Al2MnCu (space group P4/mmm) was studied in r2SCAN meta-GGA, where its magnetic moment equals 0.69 μB/atom. Within DFT (PBEsol), WMo$_{5}$ intermetallic (space group P2/m) is found to have an avg. NN distance at the W site (8 neighbors) of 2.719 Å. Ta$_{3}$SbO$_{10}$ (space group P4mm) (at 9 GPa) was studied in HSE06@PBE, where its computed E$_{g}$ equals 3.58 eV. Within HSE06+D3(BJ), VOCl (space group Pmmn) ((001) in-plane biaxial strain of +1.5%) is found to have a magnetic moment of 0.67 μB/atom. potassium molybdenum sulfide (KMoS$_{2}$) (space group P$\bar{1}$) (under uniaxial strain of +1% in the [100] direction) was studied in DFT (PBEsol), where its strain energy per atom equals 0.681 meV per atom and its uniaxial stress (tension positive) equals 1.335 GPa. When unstrained CuInW2O8 (C2/c) is measured, the volume is 11.68 Å³/atom (diffraction). Within DFT (PBEsol), copper indium tungsten oxide (CuInW$_{2}$O$_{8}$) (space group C2/c) ((100) in-plane biaxial strain of +1.2%) is found to have a volume of 11.6 Å^3/atom. As measured, unstrained BaCd2P2 (P-3m1) has a highest zone-centre phonon of 262 cm⁻¹ (powder, Raman). barium cadmium phosphide (BaCd$_{2}$P$_{2}$) (space group P$\bar{3}$m1) (biaxially strained by +1% in the (11$\bar{2}$0) plane, cell otherwise fixed) was studied in DFT (PBE) (remark: without LO-TO splitting), where its top zone-centre optical mode equals 238 cm-1. VFeSb (space group F-43m) (on the lattice of NbFeSb) was studied in DFT (PBEsol), where its electron effective mass equals 0.56 m_0. In the lab, unstrained Cd0.5Hg0.5O (C2/m) shows a volume of 15.04 Å³/atom (diffraction). Within DFT (PBE), ordered Cd$_{0.5}$Hg$_{0.5}$O (space group P4/mmm) ((001) in-plane biaxial strain of -1.5%) is found to have a volume of 14.3 Å^3/atom. Within revPBE, ordered FeSe$_{0.5}$Te$_{0.5}$ (space group P$\bar{6}$m2) is found to have a magnetic moment of 1.20 μB/atom. tin antimonide (Sn$_{3}$Sb$_{4}$) (space group I$\bar{4}$3d) (at 3 GPa) was studied in DFT (PBE), where its density of states within about 0.4 eV of the Fermi energy equals 0.582 states/eV per atom. Within DFT (PBE), hafnium cobalt nickel silicide (HfCoNiSi$_{2}$) (space group C2) (remark: doubtful: it includes the strain energy of another functional's geometry) is found to have an E$_{f}$ of -0.73 eV per atom. Experimentally, GaP0.2As0.8 (alloy, F-43m) has a band gap of 1.62 eV (300 K). ordered GaP$_{0.2}$As$_{0.8}$ (space group R3m) was studied in PBE0, where its computed E$_{g}$ equals 2.30 eV. Within DFT-LDA, tin copper oxide (SnCuO$_{2}$) (space group P4mm) is found to have a density of states within about 0.2 eV of the Fermi energy of 0.409 states/eV per atom and a Fermi velocity averaged over the Fermi surface of 3.441 10⁵ m/s. WMoS4 (space group P-6m2) was studied in PBE+D3(BJ), where its volume equals 17.3 Å^3/atom. Pb$_{7}$SSe$_{3}$Te$_{3}$ (space group Cm) was studied in r2SCAN meta-GGA, where its E$_{f}$ equals -0.58 eV per atom. NbTaLiNaO$_{6}$ (space group R3) was studied in DFT (PBE), where its direction-averaged hole mass m$_{h}$ (harmonic mean) equals 2.436 m_0. Within DFT (PBEsol), Nb2CrN3 (space group P-6m2) is found to have an E$_{f}$ of -0.99 eV per atom. Measurements on Ba0.5Sr0.5TiO3 (alloy, Pm-3m) find an optical gap of 3.05 eV (film, spin-coated at 5500 rpm on Si(100), annealed 850 C, reflectance Tauc plot). barium strontium titanium oxide (BaSrTi$_{2}$O$_{6}$) (space group Imm2) was studied in MS2, where its computed E$_{g}$ equals 2.48 eV. Within DFT (PBEsol), zinc telluride (ZnTe) (space group Cmcm) (with the lattice vectors of MnTe) is found to have a nearest-neighbor distance averaged over all atoms of 2.751 Å and an avg. NN distance at the Zn site (8 neighbors) of 2.822 Å. Within r2SCAN meta-GGA, an atomically thin sheet of titanium fluoride (TiF$_{3}$) (under an in-plane biaxial strain of +1%) is found to have a computed E$_{g}$ of 0.49 eV. Fe$_{2}$Pt$_{3}$MnNi$_{2}$ intermetallic (space group Pmm2) was studied in SevenNet-0 (machine-learned potential) (remark: not the ground state), where its volume equals 13.3 Å^3/atom. Pd$_{4}$Au$_{3}$Ag intermetallic (space group C2/m) ((100) in-plane biaxial strain of -1.5%) was studied in EAM (force field), where its strain energy per atom equals 3.391 meV per atom and its ⟨σ$_{∥}$⟩ (tension positive) equals -2.351 GPa. Zn$_{6}$S$_{2}$Se$_{3}$Te (space group P3m1) (applied [0001]–[1$\bar{1}$00] shear of +4.5%) was studied in DFT (PBEsol), where its nearest-neighbor distance averaged over all atoms equals 2.391 Å, its shortest Zn–neighbor distance in the first coordination shell equals 2.304 Å and its first-shell Zn bond distance (max.) equals 2.619 Å.